Simulation summary

Crystal & Symmetry & Case & Method & Remark & Result & experiment \\
\hline
wurtzite GaSb & P63mc & - & DFT-PBEsol & - & cell volume per atom 28.5 Å3/atom & - \\
Cd$_2$SnGeO$_6$ & R3 & - & DFT (r2SCAN) & doubtful: it includes the strain energy of another functional's geometry & formation energy -1.62 eV per atom & - \\
WMoS$_4$ & - & 2D form & DFT-PBEsol & - & theoretical minimum direct energy gap 1.851 eV & - \\
HfTaCN & P4/mmm & - & PET-OMAD-S (machine-learned potential) & - & formation energy -1.28 eV per atom & - \\
RbNaH2O2 & Pm & +2% biaxial strain in the (001) plane & SevenNet-0 (machine-learned potential) & without LO-TO splitting & highest Γ-point phonon frequency 3767 cm⁻¹ & - \\
Cd$_4$Se$_3$Te & P3m1 & - & DFT (r2SCAN) & - & theoretical bandgap 0.63 eV & - \\
Cd4HfSnO8 & P2/m & - & DFT-PBEsol & - & formation energy -1.78 eV per atom & - \\
Cd$_2$SeTe & R3m & (0001) biaxial strain, ε = +1% & PET-MAD-S 1.6+D3(BJ) (machine-learned potential) & - & cell volume per atom 31.7 Å3/atom & - \\
Cd$_3$P$_2$ & Pn-3m & - & DFT (r2SCAN) & - & density ρ 5.574 g/cm³; ⟨d$_{NN}$⟩ 2.683 Å; lattice constant a 6.196 Å; average of the 4 shortest interatomic distances from the Cd site 2.683 Å & a = 6.06 Å (diffraction); Cd3P2 (tetragonal Zn3P2 type, P42/nmc): density 5.6 g/cm³ (X-ray) \\
Pt2Cu & I4/mmm & - & MACE-MPA-0 (machine-learned potential) & - & formation energy -0.10 eV per atom & - \\
RuCoNiSi$_6$ & P3m1 & - & MACE-MPA-0 (machine-learned potential) & - & cell volume per atom 13.8 Å3/atom & - \\
10H-ZnS & P6$_3$mc & (10-10) biaxial strain, ε = +1.6% & HSE06@PBE & - & theoretical minimum direct energy gap 3.217 eV & unstrained ZnS (sphalerite, F-43m): band gap 3.67 eV \\
Si$_2$CGe & P-4m2 & +2% biaxial strain parallel to (001), zero out-of-plane strain & DFT-PBE & without LO-TO splitting & highest Γ-point phonon frequency 582 cm⁻¹ & - \\
CuZn3Sn2 & Pmm2 & - & DFT-PBEsol & - & maximum distance from Cu to its first-shell neighbors 2.902 Å & - \\
trigonal Te & - & uniaxially strained by -1.5% along [1-100] & DFT (LDA) & - & energy difference ΔE with respect to the unstrained lattice 0.744 meV per atom; uniaxial stress (+ tensile, − compressive) -0.530 GPa & - \\
tetragonal SrC$_2$ & - & uniaxially strained by -1.5% along [110] & DFT (r2SCAN) & - & cell volume per atom 18.9 Å3/atom & unstrained SrC2 (I4/mmm): volume 19.09 Å³/atom (diffraction) \\
InSc3N4 & C2/m & - & PET-OMAD-S (machine-learned potential) & - & formation energy -1.51 eV per atom & - \\
Zr$_5$CN$_4$ & R-3m & - & DFT-PBE & - & cell volume per atom 12.3 Å3/atom & - \\
In$_3$Cu$_5$O$_4$ & C2/m & - & vdW-DF-cx & - & formation energy -0.42 eV per atom & - \\
tetragonal PrPd2Sb2 & I4/mmm, No. 139 & - & DFT (r2SCAN) & - & mean density of states in a window of roughly ±0.2 eV centred on E$_F$ 1.004 states/eV per atom; spin polarization P close to the Fermi level 65.70 %; maximum local spin moment 2.332 Bohr magnetons & - \\
Ba$_3$P$_4$ & Fdd2 & - & DFT-PBE & - & formation energy -1.09 eV per atom & - \\
MnCo$_2$Ni & Pmma & under uniaxial strain of +2% in the [010] direction, other dimensions fixed & DFT-PBE & - & net magnetization 1.43 μ_B/atom & - \\
InN & F-43m & - & DFT-PBEsol & - & cell volume per atom 15.5 Å3/atom & InN (P63mc): volume 15.39 Å³/atom (diffraction) \\
α-LiAlO2 & R-3m & -1.2% biaxial strain in the (0001) plane & DFT-PBEsol & - & total (electronic + ionic) dielectric constant 10.6 & - \\
SnGe4Se5 & Cm & -3% biaxial strain in the (001) plane & SCAN & - & energy difference ΔE with respect to the unstrained lattice 11.71 meV per atom; average in-plane normal stress (+ tensile, − compressive) -2.438 GPa & - \\
TaNbMo3 & Cm & -2% uniaxial strain along [010] & rev-vdW-DF2 & - & theoretical bandgap 0.00 eV & - \\
ScZnAlO$_4$ & R3m & (0001) biaxial strain, ε = +0.75% & DFT-PBE & - & electron effective mass m* 0.41 m₀ & - \\
MoSeTe & - & sheet, +0.75% uniaxial strain in its plane, at right angles to a shortest lattice vector & DFT-PBEsol & - & electron effective mass m* 0.59 m₀ & - \\
Fe$_4$Ni & Fmmm & (001) biaxial strain, ε = +2% & PET-OMat-S (machine-learned potential) & - & cell volume per atom 11.7 Å3/atom & - \\
Ti$_3$Nb$_3$Al$_2$C$_4$ & P3m1 & - & MS2 & doubtful: it includes the strain energy of another functional's geometry & formation energy -0.72 eV per atom & - \\
TiV$_4$Si$_3$ & I4/mcm & (001) biaxial strain, ε = +3% & DFT-PBEsol & - & theoretical bandgap 0.00 eV & - \\
MnS & I-4m2 & (001) biaxial strain, ε = -1.5% & DFT-PBE & - & theoretical bandgap 1.06 eV & - \\